With rVV10, we obtain for FeCo4Pd in P6/mmm, hexagonal a volume of 12.2 Å³/atom.
With PET-OMAD-S (machine-learned potential), we obtain for BaRu2AsP in I4mm, tetragonal an elastic constant C44 of 37.62 GPa, a Poisson's ratio (Hill average) of 0.267, a longitudinal speed of sound in a polycrystal of 4.443 km/s, a transverse speed of sound in a polycrystal of 2.505 km/s and an elastic Debye temperature of 305.6 K.
With r²SCAN+rVV10, we obtain for TlNbOBr4 in C2, monoclinic a hole mass (harmonic mean over directions) of 0.596 m_e.
Calculations on C2HgN2O2 in Cmce, orthorhombic (at 3 GPa) with HSE06+D3 yield a computed band gap of 4.93 eV. Measurements on C2HgN2O2 (Cmce) at ambient pressure find an optical gap of 4.4 eV (optical measurement).